Calculated properties

crystal; space group; system; method; result; lab value
Na2Li2TiO4; C2/m; on the lattice of Na2Li2HfO4; TASK; calculated smallest direct gap 3.656 eV; -
HgLi2GeS2Se2; C2; -; MS-PBEl; calculated smallest direct gap 1.619 eV; -
KRbCaZn2Se4; Cm; -; r²SCAN+D4; calculated smallest direct gap 2.357 eV; -
CdBeSe2; P-4m2; -; HSE06; calculated smallest direct gap 2.501 eV; -
InGaN2; I-42d; -0.5% biaxial strain in the (001) plane; r²SCAN0; calculated smallest direct gap 2.431 eV; In0.5Ga0.5N (alloy, wurtzite, P63mc): band gap = 1.75 eV (film, 295 K, optical absorption)
Mg2Zn4TeSSe4; C2/m; on the lattice of Mg2Cd4TeSSe4; HSE06; calculated smallest direct gap 0.275 eV; -
Mg3Sn2Te5; C2/m; -; TASK; calculated smallest direct gap 1.274 eV; -
ordered Sn0.5Si0.5O2; I-4; at 2.5 GPa; PBEsol+D3(BJ); calculated smallest direct gap 3.665 eV; -
ordered Rb0.5K2.5P; P3m1; (0001) in-plane biaxial strain of +1.5%; HSE06; "calculated smallest direct gap 0.784 eV; energy relative to the unstrained cell 1.843 meV/atom; mean in-plane stress, positive in tension 0.527 GPa"; -
Hg2MgS3; Cc; [010] axis strained uniaxially by +2.4%; r2SCAN; calculated smallest direct gap 0.965 eV; -
CdGa2Te4 (cadmium gallium telluride); P-42m; -; HLE16; calculated smallest direct gap 1.185 eV; -
AlIn5P4As2; P3m1; (0001) in-plane biaxial strain of +1.6%; GW (G₀W₀@HSE06); calculated smallest direct gap 1.343 eV; -
hexagonal-diamond germanium; -; -; HSE06; calculated smallest direct gap 0.320 eV; -
WN2 (tungsten dinitride); P-6m2; (10-10) in-plane biaxial strain of +1.2%; r2SCAN; calculated smallest direct gap 1.413 eV; -
CuPS3; P42/mnm; +3.6% uniaxial strain along [001]; HSE06; calculated smallest direct gap 2.379 eV; unstrained CuPS3 (P42/mnm): band gap = 2.2 eV (298 K, UV-vis diffuse reflectance)
ordered AlAs0.5Sb0.5; Pmm2; -; optB86b-vdW; calculated smallest direct gap 0.659 eV; -
BaO3; Aea2; at 5 GPa; PBE0+SOC; calculated smallest direct gap 5.666 eV; -
Y3LaCa3O9; R3; -; HSE06; calculated smallest direct gap 5.499 eV; -
K3Fr2Cl5; C2/m; -; DD-r²SCANH; calculated smallest direct gap 8.000 eV; -
Cd3PBrI2; Pm; [010] axis strained uniaxially by -1.5%; optB86b-vdW; calculated smallest direct gap 1.128 eV; -
orthorhombic indium vanadate; -; +2.25% [010]/[001] shear strain; HSE06; "calculated smallest direct gap 4.838 eV; energy relative to the unstrained cell 1.075 meV/atom; shear stress 1.124 GPa"; -
Zr2SiGeO8; I-4m2; (110) in-plane biaxial strain of +1%; GW (G₀W₀@HSE06); calculated smallest direct gap 7.564 eV; -
RuPSe; P21/c; (001) in-plane biaxial strain of +0.75%; HSE06; "calculated smallest direct gap 1.595 eV; energy relative to the unstrained cell 2.376 meV/atom; mean in-plane stress, positive in tension 3.131 GPa"; -
ordered Mg0.8Zn0.2Se; R3m; [1-100] axis strained uniaxially by +3%; AM05; calculated smallest direct gap 1.973 eV; -